α-manganese(III) oxide (Pbca) by PBE -> site-resolved spin magnetic moment of Mn 3.16 μB [experiment: ordered moment 3.1 μB (for Mn, 2 K, neutron powder diffraction)]
Na2In2GeSe6 (Cc) by HSE06 -> ΔHf -0.81 eV per atom
La3Te4 (I-43d) by B3LYP -> lattice parameter a 9.852 angstrom [experiment: a = 9.626 Å (cubic Th3P4 type, 300 K, powder XRD Rietveld)]
dichromium nitride (P-31m) by revPBE -> site-resolved spin magnetic moment of Cr 1.23 μB